DFT results

compound, symmetry, system, method, remark, result, observed
Bi2WO6, Cmce, -, DFT (r2SCAN), -, calculated band gap 1.04 eV, -
CaSrHf2O6, Amm2, -, DFT-PBEsol, -, average volume per atom 13.2 Å³/atom, -
LuBiGa2O6, P4/mmm, -, DFT-PBEsol, -, "density 9.268 g/cm³; nearest-neighbor distance averaged over all atoms 2.056 angstrom; cell parameter a 3.813 angstrom; c 7.633 angstrom; ⟨dNN⟩ (Ga site, 6-fold coordination) 1.908 angstrom", -
K2Fe4GeO9, C2, -, DFT (r2SCAN), -, largest atomic spin magnetic moment 4.000 Bohr magnetons, -
RuAsP, Pmn21, -1.5% uniaxial strain along [001], PET-MAD-S 1.6+D3(BJ) (machine-learned potential), -, minimum optical phonon frequency ω_min at the Γ point (imaginary modes negative) 127.6 cm^-1, -
SrPbTi2O6, Pmm2, "[001], [100] shear strain component = +4.5%", MACE-MPA-0 (machine-learned potential), -, total energy per atom referenced to zero strain 5.101 meV/atom; shear component of the stress tensor 2.930 GPa, -
Cd2Zn2S3Se, P3m1, biaxially strained by -1.5% in the (0001) plane, DFT-PBEsol, -, perpendicular strain ε⊥ along the (0001) normal 1.090 %, -
SnBiF, P3m1, -, r²SCAN+rVV10, -, density of states within about 0.2 eV of the Fermi energy 0.462 states/eV per atom, -
MoVP2Br2, P-6m2, -, LDA+U, -, density of states within about 0.2 eV of the Fermi energy 1.339 states/eV per atom, -
LiNbO3, C2/m, +1.6% uniaxial strain along [010], LAK, doubtful, conduction-band effective mass 3.66 m₀, -
Sr4MgTi3O10, Cm, -, DFT-PBE, -, calculated band gap 0.00 eV, -
hcp Cu, P63/mmc, at 6 GPa, DFT-PBE, -, density of states within about 0.2 eV of the Fermi energy 0.327 states/eV per atom, -
fluorite MgF2, -, "ε_[110] = -1%, uniaxial", DFT-PBE, -, total energy per atom referenced to zero strain 0.145 meV/atom; uniaxial normal stress (compression negative) -0.322 GPa, -
alpha-Ga2O3, -, -, DFT-PBEsol, -, relative total energy (C2/m phase taken as zero) 8.69 meV/atom, -
Al3P2As, P3m1, -, DFT-PBE, -, elastic stiffness coefficient c13 36.89 GPa; elastic stiffness coefficient c33 155.0 GPa; elastic stiffness coefficient c44 40.53 GPa, -
TaAs, Fm-3m, -, DFT-PBEsol, -, density of states within about 0.2 eV of the Fermi energy 0.786 states/eV per atom; isotropic shear modulus μ (Hill approximation) 45.86 GPa; Hill-averaged Young's modulus 126.3 GPa; relative total energy (I41md phase taken as zero) 589.3 meV/atom, -
BiPd, Cmc21, -, PW91, doubtful: it includes the strain energy of another functional's geometry, formation enthalpy -0.29 eV per atom, -
Na3SbS3, R3c, -, PET-OMat-S+D3(BJ) (machine-learned potential), -, elastic stiffness coefficient c44 20.37 GPa; Poisson's ratio νH in the Hill approximation 0.245; longitudinal sound velocity vl (polycrystalline) 4.083 km s⁻¹; transverse wave speed cT in a polycrystalline solid 2.372 km s⁻¹; Debye temperature from elastic constants 280.9 K, -
HfSiO4, F-43m, "+2% (111) biaxial strain, out-of-plane dimension fixed", DFT-PBE, -, nearest-neighbor distance averaged over all atoms 1.704 angstrom; minimum first-shell distance around O 1.653 angstrom; d_max from O to its first coordination shell 1.655 angstrom, -
Hf3Ti5Si8, Pm, biaxially strained by +1.5% in the (001) plane, PET-MAD-S 1.6 (machine-learned potential), -, average volume per atom 16.0 Å³/atom, -
CsCl-type CsAu, Pm-3m, -, DFT (r2SCAN), -, cell parameter a 4.281 angstrom; density 6.982 g/cm³; nearest-neighbor distance averaged over all atoms 3.707 angstrom; minimum first-shell distance around Cs 3.707 angstrom; d_max from Cs to its first coordination shell 3.707 angstrom, "a = 4.263 Å (CsCl type), density 7.065 g/cm³ (CsCl type)"
WMoS2Se2, P3m1, biaxially strained by -2% in the (0001) plane, GFN1-xTB (tight binding), without LO-TO splitting, maximum zone-center phonon frequency (no LO-TO splitting) 429 cm^-1, -
GaSn, Imm2, -, DFT-PBE, -, average volume per atom 23.9 Å³/atom, -
LaFeO3, Imma, -, DFT-PBEsol, -, magnetic moment 0.59 μB/atom, "LaFeO3 (orthorhombic perovskite, Pnma): saturation moment per atom 0.0088 μB (single crystal, in a saturating field, weak ferromagnetic moment of canted antiferromagnet)"
TiMoRu3Co3, Pm, -, SevenNet-l3i5 (machine-learned potential), -, isotropic shear modulus μ (Hill approximation) 54.32 GPa; Hill-averaged Young's modulus 151.6 GPa, -
WP, Fm-3m, -, PET-OMat-S (machine-learned potential), -, average volume per atom 15.4 Å³/atom, WP (Pnma): volume 14.39 Å³/atom (diffraction)
B2 RuAl, -, biaxially strained by +1.5% in the (111) plane, TPSS, -, density of states within about 0.2 eV of the Fermi energy 0.804 states/eV per atom; mean magnitude of the group velocity on the Fermi surface 5.463 10⁵ m/s, -
In4Se3S, P3m1, biaxially strained by -1% in the (0001) plane, PBE+D3(BJ), -, cell parameter a 3.947 angstrom; c 16.54 angstrom; density 5.419 g/cm³; nearest-neighbor distance averaged over all atoms 2.615 angstrom; minimum first-shell distance around Se 2.635 angstrom; d_max from Se to its first coordination shell 2.638 angstrom, -
Sr2FeVO6, P4/mmm, -, DFT-PBE, -, magnetic moment 0.30 μB/atom, -
LaAl2ScO6, P3m1, -, MACE-MPA-0 (machine-learned potential), -, formation enthalpy -2.92 eV per atom, -
Ga2AsSb, R3m, -, PET-MAD-S 1.6 (machine-learned potential), -, formation enthalpy -0.31 eV per atom, -
RhAl3, R-3m, -, AM05, -, formation enthalpy -0.40 eV per atom, -